Calculated properties

K$_2$MnI$_6$ (Fm$\bar{3}$m, no. 225)
functional: MS1
largest single-site spin moment (m$_{max}$): 3.340 Bohr magnetons

BaFeRhO$_6$ (P312, no. 149), at p = 4.5 GPa
functional: r2SCAN
remark: doubtful
largest single-site spin moment (m$_{max}$): 2.258 Bohr magnetons

NaMn3O6 (C2/m)
functional: r2SCAN
largest single-site spin moment (m$_{max}$): 2.559 Bohr magnetons

MnSO4 (Cmcm)
functional: SCAN
largest single-site spin moment (m$_{max}$): 4.599 Bohr magnetons
experimental value: ordered moment = 4.8 μB (for Mn, 4.2 K, neutron powder diffraction)